Computed values

At the r2SCAN meta-GGA level, PbPdSiP4O14 (P21/m, No. 11) shows a volume of 12.0 Å³ per atom.

According to r2SCAN+U+rVV10, Co2YRbCl8 (C2/m, No. 12) has a volume of 28.4 Å³ per atom.

According to r2SCAN meta-GGA, GaRh5B2 (Immm, No. 71) has a volume of 12.2 Å³ per atom.

According to r2SCAN+rVV10, C14H15IO4S (P-1) has a volume of 10.2 Å³ per atom.

At the r2SCAN meta-GGA level, CuSO4 (P-1) shows a volume of 12.5 Å³ per atom. Experiment gives CuSO4 (Pnma) a volume of 11.36 Å³/atom (diffraction).

At the r2SCAN meta-GGA level, AlNi5Sc12 (Immm, No. 71) shows a volume of 19.4 Å³ per atom.

According to r2SCAN meta-GGA, Ti4GePN2 (P-6m2, No. 187) has a volume of 12.5 Å³ per atom.

At the r2SCAN meta-GGA level, BaTa2O6 (barium metatantalate) (C2/m, No. 12) shows a volume of 15.7 Å³ per atom.

At the r2SCAN meta-GGA level, In5Cu2Sc4 (P2/m, No. 10) shows a volume of 20.8 Å³ per atom.

According to r2SCAN+U, TiTl3F6 (Immm, No. 71) has a volume of 19.6 Å³ per atom.

At the r2SCAN+rVV10 level, Rb4NaTl3I8 (R-3m) shows a volume of 44.3 Å³ per atom.

According to r2SCAN+rVV10, Ra2AsCl (R-3m) has a volume of 39.2 Å³ per atom.

At the r2SCAN+U level, AcMoB2O6 (R-3, No. 148) shows a volume of 12.4 Å³ per atom.

According to r2SCAN+rVV10, C16H13BrO2S (P-1, No. 2) has a volume of 10.1 Å³ per atom.

According to r2SCAN+rVV10, RhTl2NaCl6 (Fm-3m, No. 225) has a volume of 24.6 Å³ per atom.

According to r2SCAN+rVV10, KLaSiTe4 (P21) has a volume of 35.7 Å³ per atom.

At the r2SCAN+U level, NbNiBiO5 (P-1, No. 2) shows a volume of 14.4 Å³ per atom.

According to r2SCAN meta-GGA, Sn3PtLa2 (Cm, No. 8) has a volume of 26.6 Å³ per atom.

At the r2SCAN+rVV10 level, RuSe2 (ruthenium diselenide) (C2/m, No. 12) shows a volume of 20.0 Å³ per atom. In the lab, RuSe2 (Pa-3) shows a volume of 17.42 Å³/atom (diffraction).

According to r2SCAN+U, K2Ce2CoO6 (C2/m) has a volume of 17.4 Å³ per atom.

According to r2SCAN+rVV10, KNi(N2HS2)(CN)2 (P21/c) has a volume of 16.9 Å³ per atom. Experimentally, it has a volume of 18.15 Å³/atom (diffraction).

At the r2SCAN meta-GGA level, InCuY4 (P21/m, No. 11) shows a volume of 27.0 Å³ per atom.

According to r2SCAN+rVV10, Cs2Ag2TiSe4 (C222) has a volume of 30.1 Å³ per atom.

According to r2SCAN+U, Cs2Cu3NiF10 (P-1) has a volume of 15.4 Å³ per atom.

At the r2SCAN meta-GGA level, Y4GeSi3 (Pmm2) shows a volume of 22.0 Å³ per atom.

At the r2SCAN meta-GGA level, Zn4Mg3Ca2 (Cmce, No. 64) shows a volume of 21.6 Å³ per atom.

At the r2SCAN meta-GGA level, Sc5Ge3 (I4/mcm, No. 140) shows a volume of 20.2 Å³ per atom.

According to r2SCAN meta-GGA, ordered Mg0.5Zn2.5Pd (Pbam, No. 55) has a volume of 14.4 Å³ per atom.

According to r2SCAN meta-GGA, Zn4CuLa5 (P4/mmm, No. 123) has a volume of 26.0 Å³ per atom.

According to r2SCAN meta-GGA, Mo6W3Nb (P21/m, No. 11) has a volume of 15.9 Å³ per atom.

At the r2SCAN meta-GGA level, Bi2GaZr6 (P-62m, No. 189) shows a volume of 22.9 Å³ per atom.

According to r2SCAN meta-GGA, Rh3Fe2CuS8 (R3m, No. 160) has a volume of 17.0 Å³ per atom.